Calculated properties

monoclinic MgWS4 (P2/c, #13), -1.5% (100) biaxial strain
functional: PET-MAD-S 1.6 (machine-learned potential)
volume: 20.0 Å³ per atom

orthorhombic Rb3NaCuI5 (Imm2, #44)
functional: MACE-MPA-0 (machine-learned potential)
volume: 40.8 Å³ per atom

AgLaSn (P4/nmm)
functional: optB86b-vdW
volume: 26.8 Å³ per atom

trigonal NaInSnF6 (P312, #149)
functional: DFT (PBEsol)
volume: 18.1 Å³ per atom

tetragonal Mg3GeTe4 (I-42m, #121)
functional: DFT (PBEsol)
volume: 34.3 Å³ per atom

orthorhombic Rh2In3Sn (Fmm2, #42)
functional: DFT (r2SCAN)
volume: 19.8 Å³ per atom

tetragonal Ti3Ru (P4/mmm, #123)
functional: DFT (PBEsol)
volume: 15.3 Å³ per atom

orthorhombic TiV2TaC4 (Pmm2, #25)
functional: DFT (r2SCAN)
volume: 9.8 Å³ per atom

tetragonal CaFe2SiP (I4mm, #107)
functional: MACE-MPA-0 (machine-learned potential)
volume: 14.8 Å³ per atom

trigonal MgZnSe2 (P3m1, #156), uniaxially strained by -2% along [0001]
functional: DFT (PBEsol)
volume: 24.0 Å³ per atom

LiO8 (C2/m)
functional: rVV10
volume: 10.2 Å³ per atom

triclinic Si4SnGe3 (P1, #1)
functional: DFT (r2SCAN)
volume: 22.7 Å³ per atom

triclinic Ir2SnGeTe8 (P-1, #2)
functional: DFT (LDA)
volume: 25.9 Å³ per atom

rhombohedral BaIrNiAg (R3m, #160)
functional: r²SCAN+rVV10
volume: 22.1 Å³ per atom

monoclinic BaGaTaO5 (C2/c, #15)
functional: DFT (r2SCAN)
volume: 14.5 Å³ per atom

AlPd2Ga (Cmcm)
functional: hybrid DFT (HSE06)
volume: 14.4 Å³ per atom

rhombohedral BaPdCdGa (R3m, #160), uniaxially strained by -2% along [0001]
functional: r²SCAN+SOC
volume: 26.2 Å³ per atom

orthorhombic Mg2TeO5 (Cmcm, #63)
functional: DFT (PBEsol)
volume: 12.3 Å³ per atom

orthorhombic CsPSSe2 (Immm, #71), uniaxially strained by +1.6% along [100]
functional: DFT (PBEsol)
volume: 32.2 Å³ per atom

triclinic Li2ScTlS2Se2 (P1, #1)
functional: DFT (r2SCAN)
volume: 25.1 Å³ per atom

tetragonal lead(IV) sulfide (I4/mcm, #140), uniaxially strained by +3.6% along [100]
functional: hybrid DFT (HSE06)
volume: 23.9 Å³ per atom

orthorhombic Ga4AlP3As2 (Imm2, #44)
functional: DFT (r2SCAN)
volume: 21.3 Å³ per atom

trigonal Sc3Ni2Pt (P-3m1, #164)
functional: PET-OMAD-S (machine-learned potential)
volume: 16.0 Å³ per atom

trigonal La2Ag2SiSn (P3m1, #156)
functional: PET-OMat-S (machine-learned potential)
volume: 25.3 Å³ per atom

BiAsSe (C2/m)
functional: rVV10
volume: 29.0 Å³ per atom

rhombohedral MgYScHfO6 (R3, #146)
functional: DFT (r2SCAN)
volume: 12.1 Å³ per atom

orthorhombic Ca2Pt5AuAl4 (Cmmm, #65)
functional: HSE12
volume: 17.9 Å³ per atom

thiogallate-type cadmium aluminum selenide
functional: vdW-DF-cx
volume: 25.9 Å³ per atom
expt.: volume 25.20 Å³/atom (diffraction)

trigonal CoNiCuAl3 (P3m1, #156), -0.8% (11-20) biaxial strain
functional: SevenNet-0 (machine-learned potential)
volume: 12.1 Å³ per atom

orthorhombic Al4P2AsSb (Amm2, #38)
functional: GFN1-xTB (tight binding)
volume: 22.2 Å³ per atom

NaInSeTe (R3m)
functional: PET-OMat-S (machine-learned potential)
volume: 36.4 Å³ per atom

hexagonal SrAgBi (P63mc, #186)
functional: vdW-DF-cx+U
volume: 28.4 Å³ per atom
expt.: SrAgBi (P63/mmc): volume 29.10 Å³/atom (diffraction)